Computed values

YAsTe in Pnma, holes
functional: r²SCAN with spin–orbit coupling
remark: The undoped crystal's own electrons and holes change the coefficient by 10 μV/K or more up to 10²¹ per cm³ at 300 K, up to 10²¹ at 600 K and up to 10²¹ at 900 K, and the second set's often at heavier doping and lower temperature too. Those values, of which some even have their sign reversed, hang on the overlap, and on giving electrons and holes the same relaxation time. r2SCAN can close a real gap. HSE06 gives these bands no gap
Seebeck coefficient at 300 K and a carrier concentration of 1e+19 cm⁻³: -5 uV/K
Seebeck coefficient at 300 K and a carrier concentration of 1e+20 cm⁻³: -3 uV/K
Seebeck coefficient at 300 K and a carrier concentration of 1e+21 cm⁻³: 3 uV/K

orthorhombic Mn2Rh3Pt3 in Pmmm, orthorhombic
functional: r²SCAN with spin–orbit coupling
magneto-crystalline anisotropy energy density K_MCA: 0.61 MJ/m³
magnetocrystalline energy: 0.22 meV per magnetic atom

YPtGe in Pnma
functional: DFT (r2SCAN)
V_zz at the Pt nucleus: 15.2 ×10²¹ V/m²
η_Q(Pt): 0.29

monoclinic Y3NTe3 in P21/c, monoclinic
functional: r²SCAN with spin–orbit coupling
Seebeck coefficient at zero doping and 600 K with 1/τ(E) ∝ DOS(E): 1029 uV/K

BiGaCrO6 in P42nm
functional: r²SCAN with spin–orbit coupling
magneto-crystalline anisotropy energy density K_MCA: -0.012 MJ/m³
magnetocrystalline energy: -0.0075 meV per magnetic atom

CrFeAl4 in P4/mmm
functional: r²SCAN with spin–orbit coupling
Cr orbital moment for magnetization along the c axis: 0.003 Bohr magnetons
Fe orbital moment for magnetization along the c axis: 0.026 Bohr magnetons
orbital magnetic moment of chromium with spins along the a axis: 0.005 Bohr magnetons
orbital magnetic moment of iron with spins along the a axis: 0.025 Bohr magnetons

monoclinic Ca2BiGaO6 in P21/c, monoclinic, positive charge carriers (holes)
functional: HSE06 with spin–orbit coupling
Seebeck coefficient at 900 K and a carrier concentration of 1e+18 cm⁻³: 891 uV/K
Seebeck coefficient at 900 K and a carrier concentration of 1e+19 cm⁻³: 693 uV/K
Seebeck coefficient at 900 K and a carrier concentration of 1e+20 cm⁻³: 494 uV/K
Seebeck coefficient at 900 K and a carrier concentration of 1e+21 cm⁻³: 296 uV/K

tetragonal Rb2NaNiF6 in I4/mmm, tetragonal
functional: r²SCAN+U
conduction-band density-of-states effective mass: 5.0 m₀
effective conduction band density of states (300 K): 2.8e+20 cm^-3
hole effective mass: 8.6 m₀
valence-band density-of-states effective mass: 5.8 m₀
effective valence band density of states (300 K): 3.5e+20 cm^-3

trigonal SrMgIr2Ga2 in P-3m1, trigonal, 193Ir Mössbauer spectroscopy
functional: DFT (r2SCAN)
Ir Mössbauer ΔE_Q: -0.20 mm/s
V_zz at the Ir nucleus: -1.32 ×10²¹ V/m²
η_Q(Ir): 0.00

monoclinic MgV2O6(001)/trigonal SiO2(01-11)
functional: r²SCAN+rVV10
work of separation W_sep: 1.30 J m⁻²
interface dipole (ID): -0.82 eV

tetragonal Fe4RuIr3 in I4/mmm, tetragonal
functional: DFT (r2SCAN)
V_zz at the Fe nucleus: -0.13 ×10²¹ V/m²

tavorite Fe(SO4)F in C2/c, monoclinic, at 600 K
functional: r²SCAN+U
percentage contribution of four-phonon processes to the scattering of heat-carrying phonons: 16
percent of lattice heat conduction due to interband phonon tunneling: 19

tetragonal Rb2MgCrF6 in I4/mmm, tetragonal
functional: r²SCAN+U
size of the Mg NMR quadrupolar coupling C_Q: 7.12 MHz
frequency of the uppermost Mg NQR line: 2.14 MHz
V_zz at the Cr nucleus: -5.04 ×10²¹ V/m²
size of the Cr NMR quadrupolar coupling C_Q: 18.3 MHz
frequency of the uppermost Cr NQR line: 9.14 MHz

tetragonal SrVRh2 in P4/mmm, tetragonal
functional: r²SCAN with spin–orbit coupling
Sr orbital moment for magnetization along the c axis: -0.001 Bohr magnetons
V orbital moment for magnetization along the c axis: -0.022 Bohr magnetons
Rh orbital moment for magnetization along the c axis: 0.011 Bohr magnetons
orbital magnetic moment of strontium with spins along the a axis: -0.002 Bohr magnetons
orbital magnetic moment of vanadium with spins along the a axis: 0.012 Bohr magnetons

rhombohedral PtZn6Ga12 in R-3, rhombohedral
functional: DFT (r2SCAN)
V_zz at the Pt nucleus: 20.1 ×10²¹ V/m²
η_Q(Pt): 0.00

cubic CoIrAl2 in Fm-3m, cubic
functional: DFT (r2SCAN)
lowest plasmon energy: 21.91 eV
localized surface plasmon resonance quality factor −ε_1/ε_2 at 633 nm: 0.13

anti-ReO3 Cu3N, on the r2SCAN structure
functional: G0W0 from r²SCAN
theoretical minimum direct band gap: 1.41 eV
expt.: Cu3N (Pm-3m): smallest direct gap = 1.79 eV (direct Tauc gap, N-rich film sputtered in pure N2 at 3.5 Pa, surface oxidised, transmission)

Cu3SbS3 in P212121
functional: DFT (r2SCAN)
conduction-band polaron mass: 0.89 m₀

tetragonal Co2Ge in P4/nmm, tetragonal
functional: r²SCAN with spin–orbit coupling
magneto-crystalline anisotropy energy density K_MCA: -0.24 MJ/m³
magnetocrystalline energy: -0.028 meV per magnetic atom

hexagonal Er in P63/mmc, hexagonal
functional: hybrid DFT (HSE06)
atomic volume: 31.9 Å³ per atom
expt.: volume = 30.50 Å³/atom (43 K, diffraction)

orthorhombic Ba2LaSnS5 in Cmc21, orthorhombic
functional: r²SCAN with spin–orbit coupling
remark: The undoped crystal's own electrons and holes change the coefficient by 10 μV/K or more up to 10²¹ per cm³ at 300 K, up to 10²¹ at 600 K and up to 10²¹ at 900 K, and the second set's often at heavier doping and lower temperature too. Those values, of which some even have their sign reversed, hang on the overlap, and on giving electrons and holes the same relaxation time. r2SCAN can close a real gap. HSE06 gives these bands no gap
thermoelectric power of the undoped crystal parallel to the a axis at 900 K: 6 uV/K

F-43m AlAs(111)A on R3m Sb2TeSe2(0001)
functional: r²SCAN+rVV10
interface dipole (ID): 0.11 eV

Ca2MgGaN in P4/mmm
functional: DFT (r2SCAN)
η_Q(Ca): 0.20

YRhPdAu in Pmmm
functional: DFT (r2SCAN)
V_zz at the Au nucleus: -15.1 ×10²¹ V/m²
η_Q(Au): 0.46
size of the Au NMR quadrupolar coupling C_Q: 199 MHz
frequency of the uppermost Au NQR line: 103 MHz